According to MACE-MPA-0 (machine-learned potential), cubic perovskite CaSnO$_{3}$ has a V/N of 13.5 A^3/atom. In experiments on CaSnO3 (Pm-3m), the volume is 10.97 Å³/atom (diffraction).
According to DFT (r2SCAN), FeTaO4 [Cmmm] (remark: not the ground state) has a V/N of 11.2 A^3/atom.